Simulation summary

VAsBr (Cmmm) (at 1 GPa) was studied in GGA-PBEsol, where its longest Br–neighbour distance in the first coordination sphere equals 2.589 Å and its change in cell volume equals -1.445 %.

ordered AlTa₀.₅Nb₀.₅N₂O (P1) (-1% biaxial strain in the (001) plane) was studied in GGA-PBE, where its cell length a equals 5.397 Å, its b-axis length equals 5.775 Å, its cell length c equals 5.886 Å, its D_calc equals 4.213 g/cc, its mean nearest-neighbour distance equals 1.832 Å and its shortest Al–neighbor distance in the first coordination shell equals 1.767 Å.

Cd₂PbS₃ (Cmmm) was studied in AM05, where its theoretical energy gap equals 0.00 eV.

Within GGA-PBE, PtIn₆Ge₂O₉ (Fm3̄m) (+1% biaxial strain in the (001) plane) is found to have a volume of 15.0 A^3/atom. When unstrained PtIn6Ge2O9 (Fm-3m) is measured, the volume is 14.14 Å³/atom (293 K, diffraction).

ordered Sn₀.₅Ge₀.₂₅Si₀.₂₅ (P4̄m2) was studied in PET-MAD-S 1.6 (machine-learned potential), where its formation energy equals 0.09 eV atom⁻¹.

CSi7 (Amm2) was studied in GFN1-xTB (tight binding), where its volume equals 19.1 A^3/atom.

NbW2MoSe8 (P-6m2) was studied in GFN1-xTB (tight binding) (remark: doubtful: it relaxed to a cell whose proportions differ from the given one's by over 8%), where its elastic constant C33 equals 86.56 GPa, its elastic constant C44 equals 8.15 GPa and its ν_H equals 0.282.

Within GGA-PBE, Ti2CN (P4/mmm) (-1.6% uniaxial strain along [100]) (remark: without LO-TO splitting) is found to have a highest optical phonon frequency at Γ of 591 1/cm.

GeSi5C5Sn (Cm) was studied in GGA-PBE (remark: doubtful: it includes the strain energy of another functional's geometry), where its formation energy equals 0.27 eV atom⁻¹.

Ag2ZnSiSe4 (I-4) (-1% uniaxial strain along [100]) was studied in GGA-PBE, where its effective mass of electrons equals 0.10 m₀.

anti-K2NiF4-type Ca₄As₂O was studied in GGA-PBEsol, where its formation energy equals -1.76 eV atom⁻¹.

Within PET-OMat-S (machine-learned potential), NiCd₂H₄ (Cmmm) is found to have a volume of 10.6 A^3/atom.

Within PET-OMat-S+D3(BJ) (machine-learned potential), AlB₅N₅Sb (Cm) is found to have a lowest optical-branch frequency at the BZ center (negative for an imaginary mode) of 52.72 1/cm.

AgCl (silver(I) chloride) (P6₃mc) was studied in GGA-PBEsol, where its cell length a equals 4.196 Å, its cell length c equals 6.670 Å, its D_calc equals 4.679 g/cc and its mean nearest-neighbour distance equals 2.542 Å. In experiments on AgCl (face centered cubic, Fm-3m), the density is 5.56 g/cm³.

Within MS2, NiPtCoMn (Pmmm) is found to have a theoretical energy gap of 0.00 eV.

Within GGA-PBE, GaZnAuAs₂ (P2/m) is found to have an average DOS within approximately ±0.2 eV of the Fermi level of 0.329 states/eV per atom.

PtHfSe₃Te (P3m1) was studied in optB88-vdW (remark: doubtful: the gap is so narrow that the bands may be crossed or inverted), where its theoretical E_g (direct) equals 0.745 eV.

A 2D sheet of W₃Se₅S (+1% biaxial strain in its plane) was studied in rSCAN (remark: doubtful), where its electron affinity χ equals 3.64 eV.

GaBAsSb (P3m1) was studied in PET-MAD-S 1.6 (machine-learned potential) (remark: doubtful: it relaxed to a cell whose proportions differ from the given one's by over 8%), where its elastic constant C11 equals 139.5 GPa, its elastic constant C12 equals 56.52 GPa, its elastic constant C13 equals 11.78 GPa, its elastic constant C33 equals 37.52 GPa and its elastic constant C44 equals -7.30 GPa.

ordered In₀.₅Ga₀.₅P (R3m) (+2% biaxial strain in the (0001) plane) was studied in r2SCAN+D4, where its effective mass of electrons equals 0.08 m₀. In experiments on In0.5Ga0.5P (alloy, F-43m), the electron mass is 0.092 m_e (film, optically detected cyclotron resonance).

VWCrO₆ (P4̄2₁m) was studied in r²SCAN, where its average DOS within approximately ±0.4 eV of the Fermi level equals 0.190 states/eV per atom, its spin polarization around the Fermi energy equals 81.65 % and its largest on-site spin moment equals 2.835 Bohr magnetons.

Within GGA-PBEsol, RuHfBa₂O₆ (P4/mmm) (+0.8% biaxial strain in the (001) plane) (remark: not the ground state) is found to have a magnetic moment per atom of 0.14 μB/atom.

MgO (magnesia) (+0.8% biaxial strain in the (001) plane) was studied in HSE06@PBE, where its theoretical energy gap equals 6.38 eV. Measurements on unstrained MgO (rock-salt, Fm-3m) find a band gap of 7.8 eV (approximate).

Within AM05, γ-Ge3N4 (Fd-3m) (+1.5% biaxial strain in the (001) plane) is found to have a theoretical energy gap of 1.81 eV.

Within r²SCAN, ZnMn₆GeC₂ (P4/mmm) (+1% uniaxial strain along [001]) is found to have an average DOS within approximately ±0.2 eV of the Fermi level of 0.584 states/eV per atom, a spin polarization around the Fermi energy of -27.14 % and a largest on-site spin moment of 2.526 Bohr magnetons.

Within PBE0+D3(BJ)-ATM, AlScGa₂O₆ (P1) (+0.5% biaxial strain in the (100) plane) is found to have a theoretical energy gap of 5.59 eV.

bixbyite indium(III) oxide (Ia3̄) (-3% biaxial strain in the (001) plane, other dimensions held) was studied in r²SCAN, where its mean nearest-neighbour distance equals 2.100 Å, its shortest In–neighbor distance in the first coordination shell equals 2.093 Å and its longest In–neighbour distance in the first coordination sphere equals 2.209 Å.

FeCu₂SSe₂ (P3m1) was studied in GGA-PBEsol, where its volume equals 17.5 A^3/atom.

IrO2 (P42/mnm) was studied in MACE-MPA-0 (machine-learned potential), where its lowest optical-branch frequency at the BZ center (negative for an imaginary mode) equals 132.3 1/cm.

AlB2-type vanadium diboride (P6/mmm) was studied in GGA-PBE, where its ρλ perpendicular to the c-axis equals 7.783 10⁻¹⁶ Ω m² and its c-axis resistivity–mean free path product equals 6.338 10⁻¹⁶ Ω m².

Ni₃KCs₂F₉ (P6₃/mmc) was studied in PBE+U, where its magnetic moment per atom equals 0.00 μB/atom.

Within DFT-LDA, Nb₂TaCs₃O₉ (Cmmm) (remark: doubtful: it includes the strain energy of another functional's geometry) is found to have a formation energy of -2.83 eV atom⁻¹.